Computed values

compound  space group  case  observed  functional  theoretical band gap [eV]
Pd9AlIn2  Immm  +0.8% biaxial strain in the (001) plane  -  HSEsol  0.00
monoclinic GeCu$_{2}$O$_{4}$  C2/c  -  -  r2SCAN+D3(BJ)  0.91
tetragonal MgAl$_{2}$Se$_{4}$  I$\bar{4}$  -  -  evGW0@r2SCAN  4.45
orthorhombic W$_{2}$NbCN$_{2}$  Imm2  -  -  r2SCAN+SOC  0.00
cubic Ba$_{3}$MgN  Pm$\bar{3}$m  -  -  HSE06  0.00
ScIn2N3  Cmc21  -  -  HSE06  1.81
trigonal MgCaPt$_{2}$Al$_{2}$  P$\bar{3}$m1  -  -  rev-vdW-DF2  0.00
Xe  P63/mmc  at 4.5 GPa  Xe (solid, Fm-3m) at ambient pressure: band gap 9.3 eV (55 K)  sX-LDA  7.15
cubic NbRu$_{2}$In  Fm$\bar{3}$m  -  -  GW (G0W0@PBEsol)  0.00
Ti2N  R-3m  -  -  BLYP  0.00
Sn5S4Se  I4/mmm  -  SnS0.8Se0.2 (alloy, orthorhombic, Pnma): smallest direct gap 1.2 eV (film, UV-Vis transmission)  TM  0.00
TaMoSe2Te2  P3m1  -  -  HSE06  0.00
trigonal In$_{2}$GaTe$_{3}$  P$\bar{3}$m1  -1% biaxial strain in the (0001) plane  -  LDA  0.00
orthorhombic TaAlPt$_{3}$  Cmcm  on the lattice of TaAlRu3  -  PBEsol  0.00
monoclinic InAlS$_{2}$  C2/c  -  -  SCAN  0.89
BaPtInSn2  Imm2  +1.6% biaxial strain in the (001) plane  -  r2SCAN+D3(BJ)+SOC  0.00
cubic lithium phosphate (Li$_{3}$PO$_{4}$)  P$\bar{4}$3m  -  Li3PO4 (Pnma): optical gap 8.37 eV (single crystal, 78 K, optical absorption edge at K = 100 cm-1)  HSE06  6.96
wurtzite zinc oxide  -  +3.6% shear strain between [1-100] and [11-20]  unstrained ZnO (P63mc): band gap 3.4 eV (298 K)  HSE06  2.45
cubic ZnNbCu$_{4}$  F$\bar{4}$3m  -  -  HSE06  0.00
monoclinic Cd$_{3}$ZnS$_{3}$Se  Pm  -  -  TASK  2.49
rhombohedral Sr$_{2}$AuCu  R3m  -  -  vdW-DF3-opt1  0.00
tetragonal RuPt$_{2}$Zn  P4/mmm  -  -  optB88-vdW  0.00
Sb2OS2  Cmc21  -  -  rVV10  0.79
rhombohedral Ge$_{2}$S$_{3}$  R$\bar{3}$  -  -  HSE06  0.84
cubic RhBiSe  P2$_{1}$3  on the lattice of RhSbSe  -  GW (G0W0@r2SCAN)  0.96
L12 Ni$_{3}$Co  -  +1.6% biaxial strain in the (001) plane  -  HSE06  0.00
MnRh  Pm-3m  +2.4% biaxial strain in the (110) plane  -  HSE06  0.00
pyroxene-type BiGaO$_{3}$  -  -1.2% uniaxial strain along [001]  -  DD-r2SCANH  3.79
monoclinic Bi$_{2}$SSe$_{2}$  C2/m  -  -  HSE06+D3(BJ)  1.43
Mg3HgS4  Cmmm  +3.6% shear strain between [100] and [010]  -  HISS  1.58
hexagonal Cu$_{7}$Al  P$\bar{6}$m2  -  -  HISS+SOC  0.00
cubic TiV$_{4}$W  F$\bar{4}$3m  -1% biaxial strain in the (001) plane  -  TM  0.00